Relaxed structures from a DFT study of W on Al's site in Al2O3 (R-3c)

They can include metastable forms and reference structures, such as a clean host or a free molecule. Learned potentials proposed many of the starting structures, and made any amorphous part.

A periodic cell (Al31O48W, charge -1, net moment 2 μB), relaxed in HSE06:
80
Lattice="-4.7595 -8.2436 0 -9.5189 0 0 -4.7595 -2.7479 -8.6638" pbc="T T T"
Al -14.276 -8.245 -8.43
Al -9.521 -8.235 -8.432
Al -11.885 -4.124 -8.432
Al -7.143 -4.132 -8.431
O -13.396 -9.6 -7.583
O -8.489 -9.473 -7.619
O -15.889 -8.328 -7.583
O -11.181 -8.338 -7.604
O -13.543 -6.805 -7.583
O -8.789 -6.744 -7.595
O -10.962 -5.503 -7.595
O -6.222 -5.518 -7.604
O -13.473 -4.399 -7.618
O -8.798 -4.241 -7.595
O -11.145 -2.632 -7.606
O -6.587 -2.618 -7.618
Al -11.895 -6.865 -6.744
Al -7.142 -6.873 -6.744
Al -9.512 -2.753 -6.744
W -4.756 -2.751 -6.586
Al -16.612 -9.591 -6.274
Al -11.942 -9.595 -6.273
Al -14.275 -5.548 -6.273
Al -9.517 -5.497 -6.272
O -14.967 -9.723 -5.415
O -12.653 -8.106 -5.415
O -7.867 -8.128 -5.411
O -15.209 -6.908 -5.415
O -10.448 -6.838 -5.414
O -12.619 -5.612 -5.411
O -7.889 -5.634 -5.414
O -10.213 -4.021 -5.415
O -8.064 -2.754 -5.411
O -10.404 -9.536 -5.339
O -5.577 -4.246 -5.34
O -12.567 -2.711 -5.343
Al -14.276 -8.245 -4.562
Al -9.525 -8.199 -4.564
Al -7.173 -4.154 -4.564
Al -11.852 -4.14 -4.565
Al -11.909 -6.868 -4.097
Al -7.133 -6.884 -4.097
Al -9.508 -2.739 -4.097
Al -4.759 -2.75 -4.111
O -8.793 -6.977 -3.256
O -11.161 -5.381 -3.256
O -8.596 -4.131 -3.256
O -3.826 -4.114 -3.265
O -6.405 -2.873 -3.263
O -4.041 -1.26 -3.265
O -6.213 -8.253 -3.244
O -10.992 -8.207 -3.208
O -13.555 -6.979 -3.243
O -6.432 -5.419 -3.208
O -11.125 -2.863 -3.207
O -8.782 -1.256 -3.244
Al -9.517 -5.497 -2.407
Al -4.752 -5.489 -2.417
Al -7.133 -1.384 -2.417
Al -2.387 -1.375 -2.417
Al -14.276 -8.245 -1.897
Al -9.532 -8.243 -1.934
Al -11.887 -4.11 -1.935
Al -7.131 -4.138 -1.934
O -12.626 -8.363 -1.071
O -7.887 -8.358 -1.122
O -10.248 -6.752 -1.092
O -5.482 -6.76 -1.071
O -12.808 -5.478 -1.122
O -8.065 -5.504 -1.092
O -10.236 -4.238 -1.092
O -5.479 -4.233 -1.096
O -7.855 -2.657 -1.122
O -3.113 -2.635 -1.096
O -10.442 -1.372 -1.07
O -5.68 -1.383 -1.096
Al -11.897 -6.851 -0.248
Al -7.154 -6.881 -0.248
Al -9.499 -2.759 -0.247
Al -4.757 -2.749 -0.246

A periodic cell (Al31O48W, charge -2, net moment 1 μB), relaxed in HSE06 with forces of up to 0.27 eV/Å left:
80
Lattice="-4.7595 -8.2436 0 -9.5189 0 0 -4.7595 -2.7479 -8.6638" pbc="T T T"
Al -14.252 -8.21 -8.446
Al -9.522 -8.163 -8.423
Al -11.811 -4.111 -8.438
Al -7.155 -4.137 -8.424
O -13.406 -9.552 -7.602
O -8.396 -9.318 -7.62
O -15.833 -8.277 -7.599
O -11.175 -8.304 -7.592
O -13.522 -6.8 -7.601
O -8.756 -6.692 -7.605
O -10.93 -5.494 -7.606
O -6.198 -5.489 -7.589
O -13.395 -4.464 -7.633
O -8.806 -4.208 -7.606
O -11.134 -2.598 -7.586
O -6.682 -2.588 -7.638
W -4.716 -2.702 -6.867
Al -11.893 -6.84 -6.742
Al -7.104 -6.85 -6.744
Al -9.495 -2.701 -6.742
Al -11.901 -9.572 -6.268
Al -14.251 -5.492 -6.256
Al -9.495 -5.465 -6.285
Al -16.616 -9.565 -6.246
O -12.577 -5.565 -5.454
O -8.042 -2.743 -5.456
O -14.972 -9.7 -5.426
O -10.287 -9.637 -5.373
O -12.609 -8.09 -5.428
O -7.867 -8.078 -5.448
O -15.184 -6.844 -5.425
O -10.413 -6.83 -5.434
O -7.856 -5.576 -5.435
O -5.493 -4.056 -5.379
O -10.217 -3.99 -5.433
O -12.694 -2.693 -5.352
Al -9.499 -8.196 -4.582
Al -11.854 -4.099 -4.58
Al -7.129 -4.101 -4.587
Al -14.254 -8.211 -4.396
Al -11.886 -6.837 -4.12
Al -7.111 -6.846 -4.119
Al -9.488 -2.707 -4.119
Al -4.73 -2.719 -4.124
O -6.27 -8.214 -3.348
O -13.489 -6.88 -3.349
O -8.782 -6.94 -3.282
O -11.131 -5.344 -3.283
O -8.571 -4.107 -3.284
O -3.809 -4.087 -3.266
O -6.381 -2.832 -3.272
O -8.725 -1.295 -3.349
O -4.014 -1.229 -3.268
O -10.959 -8.197 -3.246
O -6.398 -5.363 -3.246
O -11.124 -2.833 -3.237
Al -4.712 -5.54 -2.452
Al -7.192 -1.326 -2.458
Al -2.301 -1.284 -2.454
Al -9.495 -5.464 -2.439
Al -9.508 -8.235 -1.964
Al -11.887 -4.07 -1.962
Al -7.088 -4.09 -1.967
O -12.526 -8.314 -1.067
O -7.865 -8.322 -1.146
O -10.211 -6.725 -1.115
O -5.518 -6.665 -1.071
O -12.783 -5.453 -1.146
O -8.048 -5.454 -1.116
O -10.226 -4.216 -1.115
O -5.457 -4.196 -1.099
O -7.837 -2.625 -1.145
O -3.095 -2.605 -1.096
O -10.447 -1.415 -1.066
O -5.654 -1.356 -1.099
Al -14.26 -8.21 -0.655
Al -4.733 -2.722 -0.269
Al -11.819 -6.765 -0.237
Al -7.205 -6.829 -0.242
Al -9.463 -2.795 -0.241

A periodic cell (Al31O48W, charge -3), relaxed in HSE06 with forces of up to 0.25 eV/Å left:
80
Lattice="-4.7595 -8.2436 0 -9.5189 0 0 -4.7595 -2.7479 -8.6638" pbc="T T T"
Al -14.246 -8.292 -8.441
Al -9.496 -8.236 -8.434
Al -7.129 -4.163 -8.409
Al -12.087 -3.909 -7.933
O -6.313 -5.621 -7.676
O -13.726 -4.565 -7.746
O -13.299 -9.626 -7.582
O -8.442 -9.439 -7.598
O -11.131 -8.37 -7.584
O -15.871 -8.284 -7.589
O -13.534 -6.9 -7.58
O -8.854 -6.726 -7.596
O -8.801 -4.238 -7.57
O -6.451 -2.674 -7.57
O -10.979 -2.486 -7.629
O -11.04 -5.466 -7.549
Al -7.205 -6.852 -6.754
Al -11.914 -6.933 -6.727
Al -9.444 -2.723 -6.718
W -4.482 -2.908 -6.491
Al -16.54 -9.49 -6.288
Al -14.324 -5.597 -6.323
Al -9.567 -5.48 -6.254
Al -11.827 -9.666 -6.245
O -5.738 -4.331 -5.506
O -14.895 -9.69 -5.418
O -12.582 -8.202 -5.39
O -7.869 -8.041 -5.43
O -15.201 -6.936 -5.402
O -10.436 -6.863 -5.402
O -12.662 -5.791 -5.411
O -7.94 -5.625 -5.408
O -10.31 -3.982 -5.436
O -8.062 -2.764 -5.402
O -10.257 -9.611 -5.335
Al -12.205 -4.035 -5.122
O -12.509 -2.252 -5.068
Al -7.182 -4.154 -4.576
Al -14.22 -8.254 -4.542
Al -9.496 -8.199 -4.536
Al -11.872 -6.86 -4.064
Al -7.116 -6.886 -4.108
Al -9.57 -2.758 -4.07
Al -4.715 -2.684 -4.05
O -8.606 -4.167 -3.293
O -3.835 -4.125 -3.3
O -6.388 -2.887 -3.273
O -10.993 -8.232 -3.186
O -6.211 -8.246 -3.234
O -13.539 -6.997 -3.222
O -8.771 -6.983 -3.244
O -11.144 -5.446 -3.213
O -6.416 -5.43 -3.217
O -8.77 -1.261 -3.208
O -4.052 -1.204 -3.17
O -11.073 -2.816 -3.107
Al -9.526 -5.522 -2.422
Al -4.74 -5.489 -2.421
Al -2.376 -1.376 -2.386
Al -7.127 -1.422 -2.279
Al -11.875 -4.122 -2.076
Al -7.136 -4.167 -1.953
Al -14.263 -8.267 -1.886
Al -9.528 -8.265 -1.895
O -7.914 -2.745 -1.203
O -7.867 -8.358 -1.066
O -10.223 -6.769 -1.08
O -5.462 -6.771 -1.063
O -12.809 -5.472 -1.129
O -8.036 -5.543 -1.096
O -10.237 -4.303 -1.124
O -5.493 -4.242 -1.093
O -3.146 -2.651 -1.109
O -10.466 -1.369 -1.078
O -5.665 -1.387 -1.101
O -12.638 -8.376 -0.981
Al -9.535 -2.834 -0.373
Al -11.877 -6.829 -0.252
Al -7.107 -6.909 -0.212
Al -4.81 -2.719 -0.248

A periodic cell (Al31O48W, charge -4, net moment 1 μB), relaxed in HSE06 with forces of up to 0.60 eV/Å left:
80
Lattice="-4.7595 -8.2436 0 -9.5189 0 0 -4.7595 -2.7479 -8.6638" pbc="T T T"
Al -9.566 -8.219 -8.497
Al -11.928 -4.133 -8.47
Al -7.15 -4.079 -8.474
Al -14.335 -8.274 -8.39
O -8.658 -9.52 -7.792
O -11.08 -2.692 -7.762
O -6.288 -5.561 -7.691
O -13.539 -4.45 -7.735
O -13.394 -9.603 -7.602
O -15.965 -8.371 -7.569
O -11.207 -8.317 -7.646
O -13.572 -6.847 -7.574
O -8.835 -6.743 -7.623
O -11.005 -5.51 -7.613
O -8.819 -4.242 -7.614
O -6.551 -2.586 -7.608
Al -11.94 -6.892 -6.754
Al -7.188 -6.914 -6.781
Al -9.57 -2.724 -6.775
W -4.559 -2.776 -6.518
Al -14.334 -5.551 -6.379
Al -11.941 -9.633 -6.301
Al -9.567 -5.471 -6.287
Al -16.795 -9.709 -5.879
O -14.935 -9.687 -5.495
O -15.249 -6.908 -5.451
O -12.675 -5.672 -5.453
O -5.709 -4.251 -5.539
O -10.325 -3.989 -5.452
O -10.411 -9.546 -5.398
O -12.649 -8.128 -5.446
O -7.937 -8.068 -5.383
O -10.476 -6.823 -5.432
O -7.941 -5.625 -5.447
O -8.116 -2.765 -5.438
Al -12.254 -3.883 -5.134
Al -14.268 -8.241 -4.608
Al -7.187 -4.13 -4.626
Al -9.604 -8.195 -4.543
O -12.006 -2.285 -4.252
Al -7.168 -6.861 -4.116
Al -11.917 -6.768 -4.096
Al -9.614 -2.782 -4.071
Al -4.658 -2.689 -4.027
O -6.227 -8.237 -3.274
O -13.577 -6.962 -3.285
O -8.81 -6.95 -3.256
O -6.42 -5.401 -3.27
O -8.572 -4.173 -3.306
O -6.407 -2.863 -3.312
O -8.788 -1.227 -3.299
O -11.05 -8.168 -3.241
O -11.137 -5.415 -3.199
O -3.844 -4.134 -3.226
O -4.186 -1.147 -3.173
O -10.656 -2.887 -2.637
Al -2.364 -1.499 -2.6
Al -7.16 -1.367 -2.465
Al -9.529 -5.507 -2.382
Al -4.756 -5.482 -2.439
Al -11.844 -4.16 -2.013
Al -7.152 -4.144 -1.996
Al -14.306 -8.221 -1.932
Al -9.554 -8.232 -1.894
O -5.542 -6.72 -1.163
O -7.902 -2.676 -1.196
O -3.139 -2.624 -1.153
O -12.649 -8.37 -1.123
O -7.92 -8.334 -1.092
O -10.263 -6.784 -1.073
O -12.83 -5.477 -1.139
O -8.052 -5.509 -1.124
O -5.515 -4.212 -1.121
O -5.726 -1.421 -1.137
O -10.239 -4.378 -0.981
O -10.45 -1.222 -0.982
Al -9.595 -2.754 -0.411
Al -7.167 -6.877 -0.26
Al -4.759 -2.738 -0.278
Al -11.932 -6.864 -0.164
